α-PbO2-type GeO2 (Pbcn): calculated and measured properties

Bulk modulus. Calculations give 267.1 GPa with hybrid DFT (HSE06), 204.5 GPa with DFT-PBE, 275 GPa with the RPA on the bulk modulus (on r²SCAN's orbitals), 263 GPa with DFT (r2SCAN), 235.5 GPa with PET-OMAD-S (machine-learned potential), 217.2 GPa with SevenNet-l3i5 (machine-learned potential), 240 GPa with DFT-PBEsol, 251 GPa with AFQMC on the volume (with the RPA's size correction and r²SCAN's curve), 212.1 GPa with MACE-MPA-0 (machine-learned potential), 214.3 GPa with PET-OMat-S (machine-learned potential), 277.1 GPa with rigid-ion Morse (force field), 269 GPa with r²SCAN+rVV10 and 296.6 GPa with HISS. Measurements give 256 GPa (powder, diamond-anvil X-ray diffraction).